First-principles data

Q: What does DD-r²SCANH with spin-orbit coupling give for chalcopyrite CuGaSe2 (I-42d)?
A: The computed E_gap is 1.20 eV.
In experiments on it, the band gap is 1.68 eV (bulk).

Task: estimate the r²SCAN+rVV10 result for CsHSe (R3m).
Answer: computed E_gap 3.13 eV

Task: estimate the HSE06 result for HgAuTeCl (P21/m).
Answer: computed E_gap 1.17 eV

Task: estimate the r²SCAN+rVV10 result for thallium lanthanum bromide (Tl₃La₂Br₁₅) (#155).
Answer: computed E_gap 2.10 eV

Task: estimate the PBE result for zirconium tantalum selenide (ZrTaSe₃) (#182).
Answer: computed E_gap 0.00 eV

Task: estimate the r2SCAN result for Nb₂BC (#63).
Answer: computed E_gap 0.00 eV

Task: estimate the r2SCAN result for the Co-Zn-Al compound Co₄ZnAl₃ (#229).
Answer: computed E_gap 0.00 eV

Q: What does evGW0 give for calcium tin oxide (Ca₂SnO₄) (#55)?
A: The computed E_gap is 5.13 eV.
As measured, it has a band gap of 5.05 eV.

Task: estimate the HSE06 result for Y₃AgGeS₇ (#173).
Answer: computed E_gap 2.92 eV

Task: estimate the HSE06 result for Li₂GeO₃ (#36).
Answer: computed E_gap 5.70 eV
When Li2GeO3 (Cmc21) is measured, the optical gap is 6.0 eV.

Q: What does r²SCAN+D4 give for AsHF₆ (#2)?
A: The computed E_gap is 5.93 eV.

Task: estimate the r2SCAN result for BaFe₂TeSe₂ (#6).
Answer: computed E_gap 0.95 eV

Task: estimate the r2SCAN result for lithium yttrium phosphide (Li₃Y₃P₄) (#166).
Answer: computed E_gap 0.00 eV

Task: estimate the r2SCAN result for PuCoGa5 (P4/mmm).
Answer: computed E_gap 0.00 eV
Experimentally, it has a band gap of 0 eV (HoCoGa5 type, a metal, no gap).

Q: What does HSE06+D3 give for mercury gold selenide (HgAu₂Se₂) (#12)?
A: The computed E_gap is 0.55 eV.

Q: What does r2SCAN give for Mn₄FeSb₄As (#15)?
A: The computed E_gap is 0.00 eV.